First-principles data

At the r²SCAN+D4 level, C4H6O2Te2 (P-1) (remark: without LO-TO splitting) shows a highest optical phonon frequency at Γ of 3152 1/cm. At the PET-OMAD-S+D3(BJ) (machine-learned potential) level, C12H10N2Te2 (P1) (at 4.5 GPa) (remark: without LO-TO splitting) shows a highest optical phonon frequency at Γ of 3065 1/cm. According to SevenNet-0 (machine-learned potential), Sr3CoBi2O9 (P-3m1) (remark: without LO-TO splitting) has a highest optical phonon frequency at Γ of 546 1/cm. When CS2 (Cmce) at ambient pressure is measured, the highest zone-centre phonon is 1530 cm⁻¹ (ATR infrared). At the HSE06+D3 level, carbon disulfide (Cmce) (external pressure of 1 GPa) (remark: without LO-TO splitting) shows a highest optical phonon frequency at Γ of 1596 1/cm.